{"formula": "InGaAs2", "sg": "Pmn21", "case": "(100) surface, 8.3 Å film", "xc": "DFT-PBEsol", "surface energy γ [J/m2]": 0.57}
{"formula": "zinc-blende SiGe", "sg": "F-43m", "case": "(110) surface, 5.9 Å film, hydrogen-capped", "xc": "HSE06@PBE", "VBM depth below vacuum [eV]": 5.07}
{"formula": "D023 zirconium trialuminide", "case": "Hg dopant on an Al site (site 3 of 3), 4.17% Hg doping", "xc": "DFT (r2SCAN)", "density of states within about 0.4 eV of the Fermi energy [states/eV per atom]": 0.251}
{"formula": "PtP2SnSe6", "sg": "C2", "xc": "DFT (LDA)", "electron effective mass m* [m_e]": 0.55}
{"formula": "Ge4SiC3", "sg": "P3m1", "case": "(11-20) surface, 8.4 Å film", "xc": "DFT-PBE", "nearest-neighbor distance averaged over all atoms [Å]": 1.950, "slab thickness between the outermost nuclei [Å]": 8.830, "shortest nearest-neighbor distance [Å]": 1.329}
{"formula": "SnSi4C5", "sg": "P3m1", "xc": "PBE+D3", "remark": "doubtful: it includes the strain energy of another functional's geometry", "formation energy from the elements [eV per atom]": 0.06}
{"formula": "AuPdSn8", "sg": "C222", "xc": "DFT-PBE", "remark": "without LO-TO splitting", "highest Γ-point phonon frequency [cm⁻¹]": 147}
{"formula": "HfZr3 (11-20)", "sg": "P-6m2", "case": "6.4 Å thick film", "xc": "DFT (r2SCAN)", "density of states within about 0.2 eV of the Fermi energy [states/eV per atom]": 1.330}
{"formula": "Al3AsIn5P7", "sg": "Cm", "xc": "GFN1-xTB (tight binding)", "arithmetic mean of the Voigt and Reuss shear moduli [GPa]": 26.43, "Young's modulus (Voigt–Reuss–Hill average) [GPa]": 70.23}
{"formula": "LiMg7", "sg": "P-6m2", "case": "neutral Mg on the Li site, +0.5% biaxial (0001) strain, 48-atom supercell, Li-rich conditions", "xc": "DFT-PBEsol", "defect formation energy [eV]": 0.10}
{"formula": "HfGeO4 (hafnium germanate)", "sg": "Cmmm", "case": "(100) facet, 13.1 Å thick film", "xc": "CHGNet 0.3.0+D3(BJ) (machine-learned potential)", "surface energy γ [J/m2]": 1.05}
{"formula": "CuAl3", "sg": "C2/m", "case": "Ga substituting for Al (next to 8 Al and 4 Cu), 3.33% Ga", "xc": "DFT-PBEsol", "density of states within about 0.4 eV of the Fermi energy [states/eV per atom]": 0.349}
{"formula": "CSi7", "sg": "Amm2", "case": "neutral Si vacancy (site 2 of 5), 32-atom cell", "xc": "GFN1-xTB (tight binding)", "density of states within about 0.4 eV of the Fermi energy [states/eV per atom]": 0.242}
{"formula": "monoclinic dicopper tin trisulfide", "measured": "formation enthalpy = -263.8 kJ/mol, or -0.4557 eV/atom (powder, measured enthalpy of 2CuS + SnS reaction)", "xc": "DFT-PBE", "remark": "doubtful: it includes the strain energy of another functional's geometry", "formation energy from the elements [eV per atom]": -0.31}
{"formula": "ZrO2", "sg": "P42/nmc", "case": "(100) surface, 3.6 Å film", "xc": "DFT-PBEsol", "VBM depth below vacuum [eV]": 6.16}
{"formula": "CHf2N (10-10)", "sg": "P-3m1", "case": "5.5 Å thick film", "xc": "DFT-PBEsol", "density of states within about 0.2 eV of the Fermi energy [states/eV per atom]": 0.753}
{"formula": "InS2Se2Ta", "sg": "Pm", "case": "2D slab, 2-layer slab", "xc": "hybrid DFT (HSE06)", "calculated E_gap [eV]": 0.60}
{"formula": "GeSi3TiZr (100)", "sg": "C2", "case": "6.5 Å thick film", "xc": "DFT-PBE", "remark": "doubtful: it includes the strain energy of another functional's geometry", "surface energy γ [J/m2]": 1.62}
{"formula": "AsGaIn2P2 (010)", "sg": "Imm2", "case": "6.1 Å thick film", "xc": "DFT (LDA)", "electron affinity χ [eV]": 4.76}
{"formula": "HSi4", "case": "2D slab", "xc": "HSE06@PBE", "calculated minimum direct energy gap [eV]": 2.461}
{"formula": "PbCdSSe", "sg": "R3m", "case": "(11-20) surface, 4.2 Å film", "xc": "BLYP", "remark": "doubtful: it includes the strain energy of another functional's geometry", "surface energy γ [J/m2]": 0.20}
{"formula": "NaTl (sodium thallide)", "case": "film, in (001) orientation,, ~8 Å thick", "xc": "revPBE+D3(BJ)", "density of states within about 0.2 eV of the Fermi energy [states/eV per atom]": 0.648}
{"formula": "S5Ta2", "sg": "C2/m", "case": "2D slab, 1L nanosheet", "xc": "DFT (LDA)", "electron affinity χ [eV]": 5.89}
{"formula": "Mg2CdZn3O6", "sg": "Cm", "xc": "DFT-PBE", "average distance between Zn and its 4 nearest neighbours [Å]": 2.011}
{"formula": "MoSeTe3W", "sg": "C2/m", "xc": "rev-vdW-DF2", "average layer spacing d_avg [Å]": 6.969}
{"formula": "Hf3S5Se", "sg": "R3", "xc": "PBE+D3(BJ)", "m_h* (harmonic average over directions) [m_e]": 0.623, "arithmetic mean of the Voigt and Reuss shear moduli [GPa]": 27.99, "Young's modulus (Voigt–Reuss–Hill average) [GPa]": 67.75, "elastic modulus C11 [GPa]": 140.9, "elastic modulus C12 [GPa]": 26.21}
{"formula": "AlN (aluminium nitride)", "case": "(10-10) facet, 10.7 Å thick film", "measured": "AlN (P63mc): ionisation energy = 9.5 eV (air-exposed epitaxial film, unchanged after sputter and anneal, synchrotron ARUPS)", "xc": "HSE06@PBE", "VBM depth below vacuum [eV]": 6.52}
{"formula": "GeHfO8SiZr", "sg": "I-4m2", "xc": "DFT (LDA)", "formation energy from the elements [eV per atom]": -3.21}
{"formula": "BaHfO6SrTi", "sg": "I-4", "xc": "DFT-PBE", "formation energy from the elements [eV per atom]": -3.24}
{"formula": "PdPb4", "sg": "Ccce", "case": "(110) surface, 5.9 Å film", "xc": "DFT-PBEsol", "surface energy γ [J/m2]": 0.36}
{"formula": "Ga2N5Sc3", "sg": "C2/m", "case": "neutral N vacancy defect (site 3 of 3), 30-atom simulation cell", "xc": "DFT-PBEsol", "mean outward relaxation of the nearest neighbours around the defect [Å]": 0.037, "max. displacement of host atoms [Å]": 0.083}
{"formula": "Hf2Se8TaZr", "sg": "C2/m", "case": "2D slab, 1L nanosheet", "xc": "rev-vdW-DF2", "remark": "doubtful: it includes the strain energy of another functional's geometry", "formation energy from the elements [eV per atom]": -1.14}